DFT results

At the r²SCAN level, Na2ZnSi2O6 [C2/c, monoclinic] shows an average volume per atom of 13 Å3/atom. Experimentally, it has a volume of 12.91 Å³/atom (293 K, diffraction).
At the r2SCAN+rVV10 level, EuGdAuTe3 [P21/m] shows an average volume per atom of 30 Å3/atom.
According to r²SCAN, Sr2MnIr3Ge4 [P-4m2, tetragonal] has an average volume per atom of 19 Å3/atom.
According to r²SCAN, K4RuH6 [R-3c, rhombohedral] has an average volume per atom of 17 Å3/atom.
According to r²SCAN, ScCoNiB2 [I-4m2, tetragonal] has an average volume per atom of 10 Å3/atom.
According to r²SCAN, Hf6WBi2 [P-62m, hexagonal] has an average volume per atom of 22 Å3/atom.
At the r²SCAN level, Sc4SnGeN2 [P-6m2, hexagonal] shows an average volume per atom of 16 Å3/atom.
According to r2SCAN+rVV10, Ca2La3Bi3 [P63/mcm, hexagonal] has an average volume per atom of 33 Å3/atom.
At the r2SCAN+rVV10 level, C6H14ClNO5 [P21, monoclinic] shows an average volume per atom of 8 Å3/atom. In the lab, it shows a volume of 8.72 Å³/atom (295 K, diffraction).
At the r²SCAN level, Na2Sn(C2O4)2 [C2/c] shows an average volume per atom of 13 Å3/atom. Measurements on Na2Sn(C2O4)2 (C2/c) find a volume of 12.73 Å³/atom (diffraction).
According to r²SCAN, Mg4Ni [I4/m] has an average volume per atom of 19 Å3/atom.
At the r2SCAN+rVV10 level, Sr5AlI5 [C2/m, monoclinic] shows an average volume per atom of 43 Å3/atom.
According to r²SCAN, YIrSb [Pnma, orthorhombic] has an average volume per atom of 21 Å3/atom.
According to r²SCAN, ScBeB14 [Imma, orthorhombic] has an average volume per atom of 7 Å3/atom.
According to r²SCAN, Ni5PdB2 [Immm, orthorhombic] has an average volume per atom of 10 Å3/atom.
According to r2SCAN+rVV10, C3H8N10O [P-1, triclinic] has an average volume per atom of 9 Å3/atom. Measurements on C3H8N10O (P-1) find a volume of 9.26 Å³/atom (298 K, diffraction).
At the r2SCAN+rVV10 level, SnSb [Cmcm] shows an average volume per atom of 30 Å3/atom. Measurements on SnSb (Fm-3m) find a volume of 28.79 Å³/atom (diffraction).
According to r²SCAN, Sc6PdIn2 [P-62m] has an average volume per atom of 23 Å3/atom.
At the r²SCAN level, Gd2S3-type Sc2O3 [Pnma] shows an average volume per atom of 10 Å3/atom. Measurements on Sc2O3 (Ia-3) find a volume of 11.92 Å³/atom (diffraction).
At the r²SCAN level, Pd2Al3 [I4/mmm] shows an average volume per atom of 15 Å3/atom.
At the r²SCAN level, Ba4IrAg2 [C2/m, monoclinic] shows an average volume per atom of 39 Å3/atom.
According to r²SCAN, La2IrPdAu [P4/nmm, tetragonal] has an average volume per atom of 24 Å3/atom.
According to r2SCAN+U, FeTa3(PO4)6 [R3, rhombohedral] has an average volume per atom of 14 Å3/atom.
According to r²SCAN, YPt2Si2 [Fmmm] has an average volume per atom of 17 Å3/atom.